Calculated properties

| Compound | Symmetry | System | Method | Result | observed |
|---|---|---|---|---|---|
| Pb2V2Te5 | P-3m1 | - | LDA | density of states within about 0.2 eV of the Fermi level 0.876 states/eV per atom; spin polarisation near the Fermi level 92.51 %; largest spin moment on one atom 2.052 μB | - |
| Ge4SSe2Te | Pm | Pm order with 44% unlike pairs | rev-vdW-DF2 | energy relative to the Pm order with 22% unlike pairs 1.390 meV/atom | - |
| NbCo | Pm-3m | - | GGA-PBEsol | density 9.022 g/cm³; mean distance to the nearest neighbour 2.628 Å; lattice constant a 3.035 Å; mean distance from the Nb site to its 8 nearest neighbours 2.628 Å | - |
| Ti4CoAl7 | Imm2 | -4.5% biaxial strain in the (001) plane | EAM (force field) | volume 16.2 Å³ per atom | - |
| AgPbAs | P42/mmc | - | GGA-PBEsol | lattice constant a 4.882 Å; lattice constant c 6.878 Å; density 7.902 g/cm³; mean distance to the nearest neighbour 2.622 Å; shortest distance from Ag to its first shell of neighbours 2.441 Å; longest distance from Ag to its first shell of neighbours 2.441 Å | - |
| 8H-zinc sulphide | P63mc | +4.5% uniaxial strain along [0001], other dimensions held | GGA-PBE | energy relative to the unstrained cell 15.86 meV/atom; uniaxial stress, positive in tension 5.411 GPa | - |
| Li2O | Fm-3m | - | HSE06@PBE | theoretical band gap 6.70 eV | band gap 8.0 eV |
| HgTe2I | Pmma | - | GGA-PBEsol | density 7.445 g/cm³; mean distance to the nearest neighbour 2.869 Å; lattice constant a 11.90 Å; lattice constant b 4.246 Å; lattice constant c 5.146 Å; mean distance from the Hg site to its 4 nearest neighbours 2.905 Å | - |
| CaLa2S4 | I-42d | +2% biaxial strain in the (001) plane | GGA-PBEsol | hole mass (harmonic mean over directions) 0.813 m_e; energy relative to the unstrained cell 7.834 meV/atom; mean in-plane stress, positive in tension 2.687 GPa | - |
| IrCu2Al6 | I4/mmm | at 3 GPa | LDA | lattice constant a 4.022 Å; lattice constant c 17.12 Å; density 5.771 g/cm³; mean distance to the nearest neighbour 2.458 Å; mean distance from the Ir site to its 8 nearest neighbours 2.488 Å | - |
| MgZn2-type TiZn2 | - | +3% biaxial strain in the (0001) plane, other dimensions held | PET-OMat-S (machine-learned potential) | energy relative to the unstrained cell 18.30 meV/atom; mean in-plane stress, positive in tension 5.994 GPa | - |
| ordered Sn0.125Ge0.125Si0.75 | P-42m | - | GGA-PBEsol | lattice constant a 5.595 Å; lattice constant c 5.601 Å; density 3.408 g/cm³; mean distance to the nearest neighbour 2.402 Å; shortest distance from Si to its first shell of neighbours 2.378 Å; longest distance from Si to its first shell of neighbours 2.529 Å | - |
| BeIBr | Ima2 | -2.4% biaxial strain in the (001) plane | r2SCAN+D3(BJ) | volume 30.2 Å³ per atom | - |
| Ti2RuFeO6 | R3 | - | r²SCAN | net magnetic moment 0.40 μB per atom | - |
| Ba3HfSn2O9 | P4/mmm | -3% biaxial strain in the (001) plane | r²SCAN | volume 13.7 Å³ per atom | - |
| TiCu | P4/nmm | -1.5% biaxial strain in the (001) plane | LDA | lattice constant a 2.997 Å; lattice constant c 5.888 Å; density 6.996 g/cm³; mean distance to the nearest neighbour 2.522 Å; shortest distance from Cu to its first shell of neighbours 2.472 Å; longest distance from Cu to its first shell of neighbours 2.730 Å | unstrained TiCu (B11, P4/nmm): a = 3.12, c = 5.92 Å; unstrained TiCu (amorphous): density 6.25 g/cm³ |
| aluminum nitride | - | - | GW (G0W0 from PBE) | theoretical smallest direct gap 5.640 eV | band gap 6.0 eV (wurtzite, 300 K) |
| FePtPdNi | Cmmm | +1.5% biaxial strain in the (001) plane | EAM (force field) | energy relative to the unstrained cell 4.699 meV/atom; mean in-plane stress, positive in tension 3.915 GPa | - |
| BST50 | P4/mmm | - | MACE-MPA-0 (machine-learned potential) | volume 12.7 Å³ per atom | - |
| CaFeOS | Cmc21 | - | PBE0 | largest spin moment on one atom 3.443 μB | - |
| ordered SnS0.5Se0.5 | - | 2D form | GGA-PBE | ionization potential 4.47 eV | - |
| Hf3Si3N8 | C2 | - | GLLB-SC | mean electron effective mass 0.69 electron masses | - |
| ordered Ge2.5Si0.5N4 | Pm | -2.4% biaxial strain in the (001) plane | PET-OMat-S (machine-learned potential) | energy relative to the unstrained cell 16.34 meV/atom; mean in-plane stress, positive in tension -9.010 GPa | - |
| ruthenium tetraboride | Pnnm | +1.2% uniaxial strain along [100] | GGA-PBE | volume 8.3 Å³ per atom | - |